Calculated properties

Calculations on vacancy-ordered double perovskite cesium hexachloroplatinate with PET-MAD-S 1.6 (machine-learned potential) yield an average volume per atom of 31 Å³ per atom. As measured, it has a volume of 29.41 Å³/atom (diffraction).

With PBE, we obtain for trigonal C6 Ge1 Pb3 Si2 in No. 157 an average volume per atom of 15 Å³ per atom.

Calculations on monoclinic Al4 As2 Ga1 P3 in No. 8 with PBEsol yield an average volume per atom of 21 Å³ per atom.

Calculations on CdHgZnTe3 in P3m1 with PBEsol yield an average volume per atom of 32 Å³ per atom.

Calculations on GeS2 in P3221 with PET-OMAD-S+D3(BJ) (machine-learned potential) yield an average volume per atom of 21 Å³ per atom. Experiment gives GeS2 (I-42d) a volume of 22.88 Å³/atom (diffraction).

Calculations on bulk Janus 3R-MoSSe with r2SCAN+rVV10 yield an average volume per atom of 19 Å³ per atom.

Calculations on tetragonal Cu1 Na1 O1 in No. 139 with MACE-MPA-0 (machine-learned potential) yield an average volume per atom of 16 Å³ per atom. As measured, Cu1 Na1 O1 (I4/mmm) has a volume of 15.27 Å³/atom (diffraction).

Calculations on TiMoCu2 in Pmn21 with EAM (force field) yield an average volume per atom of 15 Å³ per atom.

Calculations on monoclinic As1 Nb1 P1 in No. 12 with r2SCAN yield an average volume per atom of 17 Å³ per atom.

Calculations on W2S3Se in C2/m with PBEsol+D3(BJ) yield an average volume per atom of 17 Å³ per atom.

Calculations on scheelite-type zirconium germanate with PBEsol yield an average volume per atom of 10 Å³ per atom. When it is measured, the volume is 10.41 Å³/atom (diffraction).

Calculations on Na2LiS3 in Amm2 with PBEsol yield an average volume per atom of 20 Å³ per atom.

Calculations on monoclinic Cl3 Li2 Mo6 P3 in No. 6 with PET-MAD-S 1.6+D3(BJ) (machine-learned potential) yield an average volume per atom of 19 Å³ per atom.

With PBE, we obtain for orthorhombic Ba2 Hf3 O9 Sr1 in No. 65 an average volume per atom of 15 Å³ per atom.

Calculations on trigonal Ga1 In1 S2 in No. 156 with MACE-MPA-0+D3(BJ) (machine-learned potential) yield an average volume per atom of 24 Å³ per atom.

Calculations on monoclinic Br4 Nb2 S3 Se1 in No. 8 with PBE+D3(BJ) yield an average volume per atom of 24 Å³ per atom.